orthorhombic SrV3O7 (#59) | r²SCANh | calculated electronic band gap 3.01 eV
monoclinic CuTaO3 (#12) | HSE | calculated electronic band gap 2.88 eV [lab value: CuTaO3 (R-3c): band gap = 2.23 eV (powder, diffuse reflectance)]
LiCl (P63mc) | HSE | calculated electronic band gap 7.41 eV [lab value: LiCl (Fm-3m): band gap = 9.5 eV (approximate, exciton absorption not clearly separated, optical absorption)]
chalcopyrite BeSiAs2 (I-42d) | HSE | calculated electronic band gap 1.66 eV
monoclinic BaSrSiS4 (#11) | HSE | calculated electronic band gap 3.96 eV
Bi2In2Se5 (P-3m1) | HSE | calculated electronic band gap 0.00 eV
wurtzite InP (#186) | HSE | calculated electronic band gap 1.48 eV [lab value: InP (wurtzite, P63mc): band gap = 1.49 eV (nanostructure, 10 K, transient Rayleigh scattering)]
GdVO4 (I41/amd) | r²SCAN+U | calculated electronic band gap 3.41 eV
orthorhombic Ti3B4 (#71) | r²SCAN | calculated electronic band gap 0.00 eV
chalcopyrite CuAlS2 | HSE | calculated electronic band gap 3.14 eV [lab value: band gap = 3.5 eV (chalcopyrite, 298 K)]
CaLu2O4 (Pnma) | HSE | calculated electronic band gap 5.35 eV
Ca5VO6 (C2/m) | HSE | calculated electronic band gap 3.34 eV